## Ca$_3$Pt$_4$ZnAl$_6$ (No. 71)
r2SCAN meta-GGA results
bulk modulus: 77 GPa

## Zr5GaSn3 (P63/mcm)
GGA-PBEsol results
energy of formation: -0.7 eV/atom

## Cs$_{12}$Ir$_3$MoF$_{28}$ (No. 71)
r2SCAN meta-GGA results
bulk modulus: 25 GPa

## Pd$_5$GaAl$_2$ (No. 139)
r2SCAN meta-GGA results
mean energy of a set of vacancies: 0.50 eV

## Ca$_3$Be$_2$Si$_4$ (No. 12)
r2SCAN meta-GGA results
energy of formation: -0.5 eV/atom

## LaNi$_3$CuZn (No. 10)
r2SCAN meta-GGA results
net moment: 0.0 μB/atom

## Li2CdSnS4 (Pmn21), (010) surface
r²SCAN+rVV10 results
ionization energy: 6.3 eV

## CsUVO$_6$ (No. 14)
r2SCAN meta-GGA results
net moment: 0.0 μB/atom

## YZr$_2$In (No. 63)
r2SCAN meta-GGA results
shear modulus: 30 GPa
Young's modulus: 78 GPa

## PbMg8Cd15S24 (P1)
r²SCANh results
net moment: 0.0 μB/atom

## Mn$_3$Co$_4$Ge (No. 139)
r2SCAN meta-GGA results
largest atomic moment: 3.09 μB
magnetisation: 1.65 T
size of the spin polarisation at Fermi level: 91 %
lead of parallel spins over the best other order: 105 meV per magnetic atom

## Sc$_3$MgIn (No. 107)
r²SCAN+rVV10 results
calculated band gap: 0.0 eV

## Co$_{47}$Ga$_{16}$Sn (No. 42)
r2SCAN meta-GGA results
net moment: 1.2 μB/atom

## LaVN$_3$ (No. 1)
r2SCAN meta-GGA results
density: 5.98 g/cm³
energy above competing phases: 52 meV/atom
cohesive energy: 5.84 eV/atom

## KInTe$_2$ (No. 140), start: r²SCAN
GW (G0W0 from r²SCAN) results
calculated band gap: 2.1 eV

## glaserite-type K$_3$ScV$_2$O$_8$
r²SCAN+rVV10 results
volume: 15 Å³/atom
experimental value: volume 15.36 Å³/atom (293 K, diffraction)

## Sc$_5$Ge$_4$ (No. 64)
r2SCAN meta-GGA results
density: 4.76 g/cm³
energy above competing phases: -7 meV/atom
cohesive energy: 4.89 eV/atom
states at Fermi level: 0.36 per eV per atom

## beryllium diphosphide (No. 15)
r2SCAN meta-GGA results
density: 2.49 g/cm³
energy above competing phases: -217 meV/atom
cohesive energy: 3.92 eV/atom
experimental value: BeP2 (phase not stated): density 2.49 g/cm³

## calcium orthotellurate (No. 148), (01$\bar{1}$2) surface plane
r2SCAN meta-GGA results
remark: on (01−12), next to Ca and O
barrier to splitting adsorbed H2 in r2SCAN: 0.22 eV
energy of H2's fragments side by side in r2SCAN: -0.24 eV
transition-state energy for splitting H2 in r2SCAN: -0.02 eV

## YGa (No. 221)
r2SCAN meta-GGA results
bulk modulus: 69 GPa

## V$_5$S$_4$ (No. 87)
DFT-LDA results
bulk modulus: 162 GPa

## CaSc$_{35}$Sb$_{18}$P$_{18}$ (No. 156)
r2SCAN meta-GGA results
density: 4.54 g/cm³
energy above competing phases: 33 meV/atom
cohesive energy: 4.84 eV/atom
states at Fermi level: 0.26 per eV per atom

## Cu2NiSnO4 (C2/m)
r2SCAN meta-GGA results
net moment: 0.0 μB/atom

## CaPt$_2$AlSi (No. 129), (112) surface plane
r2SCAN meta-GGA results
surface energy: 1.1 J/m2

## CaZr2Ir2 (I4/mmm), (103) surface
r2SCAN meta-GGA results
work function: 3.2 eV

## Au$_4$In$_3$Sn$_2$Sb (No. 156)
r²SCAN+rVV10 results
volume: 23 Å³/atom

## Ag$_2$CdSnSeS$_3$ (No. 7), (010) surface plane
r2SCAN meta-GGA results
ionization energy: 6.0 eV

## SmNbSi (No. 129), (100) surface plane
the study of adsorption in HSE06 (starting from r²SCAN's structures) results
adsorption energy of O by HSE06: -3.135 eV

## PaZrCo (No. 127)
r2SCAN meta-GGA results
volume: 19 Å³/atom

## PbCu$_2$SiS$_4$ (No. 154)
DD-r²SCANH with spin-orbit coupling results
calculated band gap: 1.5 eV
experimental value: PbCu2SiS4 (α, trigonal): band gap 1.69 eV

## Ca4B6O13 (I-43m)
HSE06 hybrid DFT results
calculated band gap: 6.7 eV

## MnNi4Zn3 (I4/mmm), (101) surface, slab: large
RPBE results
adsorption energy of S by RPBE: -1.64 eV